Simulation summary

[HSE06] LaSbSiO6 (No. 11): computed least direct gap = 4.59 eV
[r²SCANh] cubic boron nitride: computed least direct gap = 10.50 eV, density = 3.53 g/cm³, energy above competing phases = 51 meV/atom [measured: density 3.48 g/cm³ (cubic, theoretical full density); BN (hexagonal (h-BN), P63/mmc): smallest direct gap 6.4 eV (film, 300 K, photocurrent spectroscopy)]
[HSE06] K2CuAuS4 (Amm2): computed least direct gap = 1.46 eV
[HSE06] ordered In0.2Al0.8As (No. 4): computed least direct gap = 2.42 eV